Simulation summary

PET-MAD-S 1.6 (machine-learned potential) predicts that ordered K$_{0.5}$Na$_{0.5}$I (#166) (-1.5% equibiaxial strain in (0001)) has an E(ε) − E(0) of 1.322 meV per atom and an average of the two in-plane principal stresses (tension taken as positive) of -0.358 GPa.
PBE+D3(BJ) predicts that CaMg (R-3m) (R-3m order) has an atomic volume of 32.5 Å^3/atom.
DFT (PBEsol) predicts that O$_{6}$SrZr$_{3}$ (#155) (under an applied pressure of 10 GPa) has an a-axis lattice constant of 5.852 angstrom, a c of 12.43 angstrom, a mass density of 6.182 g cm⁻³, a mean distance to the closest neighbouring atom of 2.081 angstrom, a min. O–1NN distance of 2.022 angstrom and a longest O bond length in the first coordination shell of 2.200 angstrom.
DFT (PBEsol) predicts that InNaS$_{2}$ (#166) has an ε(0) of 14.5.
In experiments on Lu (P63/mmc), a = 3.5, c = 5.55 Å (cph) and the density is 9.84 g/cm³ (hexagonal, 298 K). DFT (PBEsol) gives hcp Lu an a-axis lattice constant of 3.446 angstrom, a c of 5.355 angstrom, a mass density of 10.55 g cm⁻³ and a mean distance to the closest neighbouring atom of 3.336 angstrom.
PBE+D4 predicts that BiCu$_{2}$S$_{4}$Sb (#11) has an enthalpy of formation of -0.35 eV atom⁻¹.
r²SCAN+D3(BJ) predicts that Na2GeO3 (Cmc21) (remark: doubtful: it includes the strain energy of another functional's geometry) has an enthalpy of formation of -1.97 eV atom⁻¹.
Experimentally, MgO3Zn2 (alloy, P63mc) has a band gap of 3.99 eV (film, optical transmission). HSE06@PBE gives MgO$_{3}$Zn$_{2}$ (#156) a computed E$_{g}$ of 2.87 eV.
DFT (PBEsol) predicts that AlB$_{3}$Mo (#8) has a mass density of 5.109 g cm⁻³, a mean distance to the closest neighbouring atom of 1.974 angstrom, an a-axis lattice constant of 7.843 angstrom, a cell parameter along the b axis of 3.056 angstrom, a c of 5.185 angstrom and a β (conventional cell) of 125.6 °.
MACE-MPA-0 (machine-learned potential) gives ordered Cd$_{0.125}$Zn$_{0.875}$O (#38) a bulk modulus B of 120 GPa.
PET-OMat-S (machine-learned potential) gives CGePb$_{2}$ (#160) a minimum optical phonon frequency ω$_{min}$ at the Γ point (imaginary modes negative) of 16.35 1/cm.
DFT (PBEsol) gives I$_{6}$PbSnTl$_{2}$ (#123) a minimum optical phonon frequency ω$_{min}$ at the Γ point (imaginary modes negative) of -43.37 1/cm.
vdW-DF-cx gives Ag$_{5}$CuSn$_{2}$ (#25) (-3% equibiaxial strain in (010)) (remark: doubtful) an E(ε) − E(0) of 13.37 meV per atom.
DFT (PBE) predicts that ordered Sc$_{0.25}$Al$_{0.75}$N (#6) has an electron effective mass m* of 0.32 m₀.
optB88-vdW gives InAlN2 (P3m1) a minimum optical phonon frequency ω$_{min}$ at the Γ point (imaginary modes negative) of 139.0 1/cm.
MS2 gives GeMgN$_{2}$ (#156) (-0.75% equibiaxial strain in (0001)) an atomic volume of 11.9 Å^3/atom.
DFT (PBE) gives Lu2GaAlO6 (R3) an atomic volume of 11.3 Å^3/atom.
DFT-LDA gives O$_{5}$Ta$_{2}$ (#25) (+1.6% (001) biaxial strain, out-of-plane dimension fixed) a direction-averaged hole mass m$_{h}$ (harmonic mean) of 1.832 m₀, an E(ε) − E(0) of 9.001 meV per atom and an average of the two in-plane principal stresses (tension taken as positive) of 7.691 GPa.
DFT (PBEsol) predicts that ordered BaTi$_{0.5}$Zr$_{0.5}$O$_{3}$ (#123) (under an applied pressure of 3 GPa) has a (V − V$_{0}$)/V$_{0}$ of -1.699 %.
DFT (PBEsol) gives Zn2SSe (R3m) (at 2 GPa) a computed E$_{g}$ of 1.53 eV.
Measurements on CSi (cubic, beta, F-43m) find a formation enthalpy of -0.338 eV/atom (298.15 K). DFT (r2SCAN) gives CSi (#194) an enthalpy of formation of 0.50 eV atom⁻¹.
DFT (PBE) gives WReSe2Te2 (P-6m2) (remark: doubtful: it includes the strain energy of another functional's geometry) an enthalpy of formation of -0.14 eV atom⁻¹.
DFT (r2SCAN) predicts that HfO$_{8}$V$_{3}$ (#21) has a D(E) averaged from about 0.4 eV below to about 0.4 eV above E$_{F}$ of 0.492 states/eV per atom, an electron spin polarization in an energy window around E$_{F}$ of 99.88 % and a maximum local spin moment of 1.171 μB.
DFT-LDA gives Hf$_{2}$N$_{4}$RuTi (#47) (under an applied pressure of 2 GPa) a computed E$_{g}$ of 0.00 eV.
Measurements on unstrained GeO2 (rutile, P42/mnm) find an optical gap of 5.35 eV (direct-allowed transition). DFT (PBEsol) gives GeO2 (C2/c) (+1% biaxial strain in the (001) plane, other dimensions held) a computed E$_{g}$ of 3.53 eV.
DFT (r2SCAN) predicts that cubic antiperovskite CFe$_{3}$Zn has a total magnetic moment per atom of 1.36 μB per atom.
DFT (PBE) predicts that BiLi$_{6}$P (#187) (-0.75% equibiaxial strain in (0001)) has an atomic volume of 17.8 Å^3/atom.
HSE06@PBE predicts that ordered ZnS$_{0.75}$Se$_{0.25}$ (#6) has a computed minimum direct energy gap of 2.919 eV.
DFT (PBE) gives ordered Mg$_{0.2}$Zn$_{0.8}$S (#160) a single-crystal elastic constant C13 of 38.55 GPa, a single-crystal elastic constant C33 of 123.3 GPa, a single-crystal elastic constant C44 of 23.91 GPa, an isotropic Poisson ratio (VRH) of 0.308, an aggregate compressional wave velocity V$_{P}$ of 5.407 km s⁻¹ and a transverse elastic wave velocity in the polycrystal of 2.847 km s⁻¹.
TPSS predicts that antifluorite K$_{2}$O (#225) (+1.6% strain along [111], no Poisson relaxation) has a computed minimum direct energy gap of 2.681 eV.
DFT (PBE) predicts that a freestanding sheet of MoSeTe (remark: doubtful) has a CBM depth below vacuum of 4.05 eV.
DFT (r2SCAN) predicts that Ge$_{13}$Sn (#8) (-3% (010) biaxial strain, out-of-plane dimension fixed) (remark: doubtful: the gap is so narrow that the bands may be crossed or inverted) has a computed E$_{g}$ of 0.10 eV.